First-principles data

| Crystal | Space group | Case | observed | Functional | Remark | Result |
|---|---|---|---|---|---|---|
| magnesium hexafluorotitanate | Fm-3m, No. 225 | - | - | HSE06+BSE | - | binding energy of the lowest direct exciton 3.599 eV; energy of the lowest bright exciton 4.572 eV; refractive index at 589 nm with excitons 1.573 |
| Ca2MgO3 | P-3m1, No. 164 | - | - | N12 | - | electron effective mass 0.70 electron masses |
| ordered AlAs0.2Sb0.8 | Cm, No. 8 | - | - | HISS+SOC | - | calculated smallest direct gap 2.143 eV; hole mass (harmonic mean over directions) 0.221 m_e |
| Ta2NbSe6H3 | Cm, No. 8 | - | - | SevenNet-0+D3(BJ) (machine-learned potential) | - | volume 18.2 Å³ per atom |
| CoPt5 | P-62m, No. 189 | - | - | HSE06 | doubtful: the run may have ended in a false, metastable or unconverged electronic or spin state | density of states within about 0.2 eV of the Fermi level 0.714 states/eV per atom; spin polarisation near the Fermi level -61.81 %; largest spin moment on one atom 2.532 μB |
| YSc2In3N6 | P3m1 | - | - | PBEsol | - | volume 12.4 Å³ per atom |
| MgCaS2 | R-3m | - | - | PBEsol | - | calculated band gap 2.56 eV |
| Ga2S2Te | Cc, No. 9 | -3% axial strain in the [100] direction | - | r2SCAN+SOC | - | volume 25.6 Å³ per atom |
| Sc2C3N6 | C2/m, No. 12 | - | - | HSE06 | - | calculated smallest direct gap 3.314 eV |
| Pd3PtSi2 | I-42d | - | - | r2SCAN | - | volume 15.3 Å³ per atom |
| ordered Rb3Au2Br0.5Cl0.5 | I4/mmm, No. 139 | - | - | PBEsol | - | volume 32.4 Å³ per atom |
| Mn2OsSn | F-43m, No. 216 | at the lattice parameters of Mn2FeSn | - | PBEsol+DMFT | - | largest lasting moment of a d shell in the paramagnet 3.367 μB; largest instantaneous moment of a d shell 3.567 μB |
| CaF2-type cobalt disilicide | - | -2% axial strain in the [111] direction | - | PBEsol+DMFT | - | largest lasting moment of a d shell in the paramagnet 0.045 μB; largest instantaneous moment of a d shell 1.269 μB; mass enhancement of the quasiparticles 1.104 |
| AgGaP2Se5S | P1 | - | - | SevenNet-0+D3(BJ) (machine-learned potential) | - | volume 22.3 Å³ per atom |
| Ga7NP3Bi3 | R3m | - | - | HSE06 | - | calculated band gap 0.00 eV |
| ordered Fe2Al0.5Ga0.5B2 | C2/m, No. 12 | - | - | TPSS | - | magnetic moment 0.56 μB per atom |
| Pb7SnS8 | Fm-3m, No. 225 | - | - | PBEsol | - | longitudinal speed of sound in a polycrystal 3.724 km/s; transverse speed of sound in a polycrystal 2.089 km/s; elastic Debye temperature 235.3 K |
| B19 TiPt | Pmma | +1% biaxial strain in the (001) plane | TiPt (Pmma): a = 4.59 Å (powder, X-ray diffraction, on the paper's own axes) | r2SCAN | - | lattice constant a 4.648 Å; lattice constant b 2.788 Å; lattice constant c 4.817 Å; density 12.92 g/cm³; mean distance to the nearest neighbour 2.737 Å; shortest distance from Ti to its first shell of neighbours 2.737 Å |
| Pb2Sn2HgTe5 | Cm, No. 8 | - | - | LDA | doubtful: it includes the strain energy of another functional's geometry | formation energy -0.23 eV per atom |
| ordered Si0.5Ge0.25Sn0.25 | P3m1, No. 156 | -2% equibiaxial strain in (10-10) | - | PET-OMat-S (machine-learned potential) | - | volume 24.1 Å³ per atom |
| GaSbSSe3 | P1, No. 1 | - | - | PBEsol | - | lowest optical phonon at the zone centre (negative if imaginary) 28.90 cm⁻¹ |
| K2TiF4Cl2 | C2/m, No. 12 | - | - | HSE06 | - | density 2.485 g/cm³; mean distance to the nearest neighbour 2.184 Å; lattice constant a 12.19 Å; lattice constant b 5.902 Å; lattice constant c 5.077 Å; β of the conventional cell 92.99 ° |
| zirconium silicate | I41/amd, No. 141 | +2% equibiaxial strain in (110) | unstrained ZrSiO4 (zircon, I41/amd): a = 6.604, c = 5.979 Å (synthetic), density 4.7 g/cm³ (298 K) | r2SCAN | - | lattice constant a 6.613 Å; lattice constant c 6.116 Å; density 4.556 g/cm³; mean distance to the nearest neighbour 1.718 Å; shortest distance from O to its first shell of neighbours 1.634 Å; longest distance from O to its first shell of neighbours 1.634 Å |
| potassium hexafluorobromate | R-3m, No. 166 | - | - | PET-MAD-S 1.6 (machine-learned potential) | - | volume 14.9 Å³ per atom |
| SrYAgSe3 | Cmcm, No. 63 | - | - | PBEsol | - | calculated smallest direct gap 1.509 eV |
| In4GaP4Sb | Imm2 | - | - | GW (G₀W₀@r2SCAN) | - | calculated smallest direct gap 0.810 eV |
| Ba6ZrSe5S3 | Fmm2, No. 42 | - | - | PET-OMAD-S+D3(BJ) (machine-learned potential) | - | volume 33.1 Å³ per atom |
| ordered PbTi0.5Hf0.5O3 | P4mm, No. 99 | - | - | mBEEF | doubtful: it relaxed to a cell whose proportions differ from the given one's by over 8% | formation energy -2.62 eV per atom |
| Ti3HfCN3 | P4/mmm | - | - | GFN1-xTB (tight binding) | - | elastic constant C44 91.36 GPa; Poisson's ratio (Hill average) 0.277; longitudinal speed of sound in a polycrystal 6.864 km/s; transverse speed of sound in a polycrystal 3.812 km/s; elastic Debye temperature 592.1 K |
| low-pressure magnesium boron nitride | - | -1% equibiaxial strain in (0001) | - | HSE06 | - | calculated band gap 2.72 eV |
| DyYTi4Co4 | Cmmm | - | - | PBEsol | - | volume 16.3 Å³ per atom |
| Co3CuAl2 | P4mm, No. 99 | -1.5% equibiaxial strain in (001) | - | MACE-MPA-0 (machine-learned potential) | - | energy relative to the unstrained cell 1.583 meV/atom; mean in-plane stress, positive in tension -1.328 GPa |